DFT results

Al (Fm-3m) was studied in DFT-LDA (remark: doubtful), where its density of states within about 0.4 eV of the Fermi energy equals 0.372 states/eV per atom. Nb2CAl MAX phase (P63/mmc) was studied in r2SCAN+SOC, where its density of states within about 0.4 eV of the Fermi energy equals 0.338 states/eV per atom. A Bi substitutional on Pb (next to 6 Mg and 6 Pb) in MgPb2 (P-6m2) (substitution level 1/16) was studied in DFT (PBEsol) (remark: doubtful), where its density of states within about 0.4 eV of the Fermi energy equals 0.436 states/eV per atom. When Ru2FeSn (Fm-3m) is measured, the ordered moment is 3.16 μB (for Fe, at 15 K, by neutron diffraction, on a powder). L21 Ru2FeSn was studied in r2SCAN+rVV10, where its density of states within about 0.4 eV of the Fermi energy equals 0.437 states/eV per atom, its DOS spin polarization near E_F equals 26.18 % and its maximum spin magnetic moment on a single atom equals 3.301 μB. Within DFT (PBEsol), a neutral vacant Hf site (site 3 of 3) in ordered HfTa0.5Nb0.5C2 (C2/m) (32 atoms per supercell) is found to have a density of states within about 0.4 eV of the Fermi energy of 0.235 states/eV per atom. Within DFT (PBE), Fe3Pt3Pd2Ni4 (Pmm2) is found to have a density of states within about 0.4 eV of the Fermi energy of 0.972 states/eV per atom, a DOS spin polarization near E_F of -52.10 % and a maximum spin magnetic moment on a single atom of 3.155 μB. Within revPBE, Ba2TiNbO6 (P4/mmm) is found to have a density of states within about 0.4 eV of the Fermi energy of 0.201 states/eV per atom. Within DFT-LDA, CdPd11Au6In6Sn6 (P31m) is found to have a density of states within about 0.4 eV of the Fermi energy of 0.383 states/eV per atom. Neutral interstitial Y in yttrium hexaboride (YB6) (Pm-3m) (28 atoms per supercell) was studied in DFT-LDA, where its density of states within about 0.4 eV of the Fermi energy equals 0.166 states/eV per atom. Within vdW-DF-cx, a Bi substitutional on Si (site 2 of 3) in NbSiC2 (P3m1) (Bi doping level: 16.7%) is found to have a density of states within about 0.4 eV of the Fermi energy of 0.300 states/eV per atom. A neutral Pt-on-Te antisite defect (site 1 of 2) in ordered PtS0.5Se0.5Te (Pm) (24 atoms per supercell) was studied in r2SCAN meta-GGA, where its density of states within about 0.4 eV of the Fermi energy equals 0.271 states/eV per atom. A neutral vacant Zn site (next to 4 Cd, 4 Pt and 4 Zn) in LiPt3CdZn3 (P-4m2) (32 atoms per supercell) was studied in r2SCAN+SOC, where its density of states within about 0.4 eV of the Fermi energy equals 0.327 states/eV per atom. Within DFT (PBE), La2ScS3 (Immm) is found to have a density of states within about 0.4 eV of the Fermi energy of 0.536 states/eV per atom and a formation energy referenced to the Fm-3m phases of LaS and ScS of 80.38 meV per atom. A neutral P vacancy in CaNiZnP2 (I-4m2) (25-atom cell) was studied in r2SCAN meta-GGA, where its density of states within about 0.4 eV of the Fermi energy equals 0.432 states/eV per atom. Within DFT-LDA, a neutral interstitial H atom in TaSnS4 (P-3m1) (24 atoms per supercell) is found to have a density of states within about 0.4 eV of the Fermi energy of 0.255 states/eV per atom. Within DFT (PBE), a S substitutional on N (next to 1 Hf and 5 Zr) in ordered Hf0.5Zr1.5CN (Cm) (S doping level: 25%) is found to have a density of states within about 0.4 eV of the Fermi energy of 0.302 states/eV per atom. Ge substituting for Si (8-fold site) in BaIn4Si3 (P4/mmm) (8.33% Ge) was studied in DFT (PBE), where its density of states within about 0.4 eV of the Fermi energy equals 0.489 states/eV per atom. A neutral Al vacancy (site 1 of 2) in Pd3Li3Al2 (Pmm2) (32-atom cell) was studied in r2SCAN meta-GGA, where its density of states within about 0.4 eV of the Fermi energy equals 0.351 states/eV per atom. A neutral P-on-Ru antisite defect in zirconium ruthenium phosphide (ZrRuP) (P31m) (27 atoms per supercell) was studied in SCAN, where its density of states within about 0.4 eV of the Fermi energy equals 0.436 states/eV per atom. Within WC, Pt6TaGeSi (P-6) is found to have a density of states within about 0.4 eV of the Fermi energy of 0.364 states/eV per atom. Al2NP (R-3m) was studied in r2SCAN meta-GGA, where its density of states within about 0.4 eV of the Fermi energy equals 0.179 states/eV per atom. Within r2SCAN meta-GGA, Rb4VS4 (P-43m) (remark: doubtful) is found to have a density of states within about 0.4 eV of the Fermi energy of 0.307 states/eV per atom and a DOS spin polarization near E_F of 100 %. In experiments on Mn3As2 (C2/m), the ordered moment is 4.48 μB (for Mn, give or take 0.13, the largest of four Mn sites, at 3 K, by neutron diffraction, on a powder). Within r2SCAN meta-GGA, Mn3As2 (C2/m) is found to have a density of states within about 0.4 eV of the Fermi energy of 0.599 states/eV per atom, a DOS spin polarization near E_F of -26.38 % and a maximum spin magnetic moment on a single atom of 3.986 μB. Measurements on YB2C2 (P4/mbm) find a shear modulus of 87 GPa (polycrystal) and a Young's modulus of 207 GPa (polycrystal). YB2C2 (P4/mbm) was studied in r2SCAN meta-GGA, where its density of states within about 0.4 eV of the Fermi energy equals 0.167 states/eV per atom, its modulus of rigidity (Hill average) equals 129.6 GPa, its Young's modulus E in the Hill approximation equals 314.7 GPa, its elastic modulus C11 equals 523.7 GPa, its elastic modulus C12 equals 215.5 GPa and its elastic modulus C13 equals 39.14 GPa. ordered GaP0.25As0.5Sb0.25 (R3m) was studied in DFT (PBEsol), where its density of states within about 0.4 eV of the Fermi energy equals 0.042 states/eV per atom. A B substitutional on C in Zr2InC MAX phase (substitution level 1/8) was studied in DFT (PBEsol), where its density of states within about 0.4 eV of the Fermi energy equals 0.380 states/eV per atom. HfTiSi4 (Amm2) was studied in rev-vdW-DF2, where its density of states within about 0.4 eV of the Fermi energy equals 0.276 states/eV per atom. SnSi3Ge4 (Amm2) was studied in DFT (PBE), where its density of states within about 0.4 eV of the Fermi energy equals 0.372 states/eV per atom. ordered Sr1.5Ca2.5InBi (Fmm2) was studied in DFT (PBE), where its density of states within about 0.4 eV of the Fermi energy equals 0.668 states/eV per atom and its formation energy referenced to the P4mm phases of Ca4InBi and Sr4InBi equals -17.50 meV per atom. ordered Hf0.8Zr0.2N (I4/mmm) was studied in r2SCAN meta-GGA, where its density of states within about 0.4 eV of the Fermi energy equals 0.293 states/eV per atom. Within DFT-LDA, As substituting for P (6-fold site) in TiCrP (P-62m) (11.1% As) is found to have a density of states within about 0.4 eV of the Fermi energy of 0.609 states/eV per atom. LaRu3Si2 (P6/mmm) was studied in RPBE, where its density of states within about 0.4 eV of the Fermi energy equals 0.851 states/eV per atom.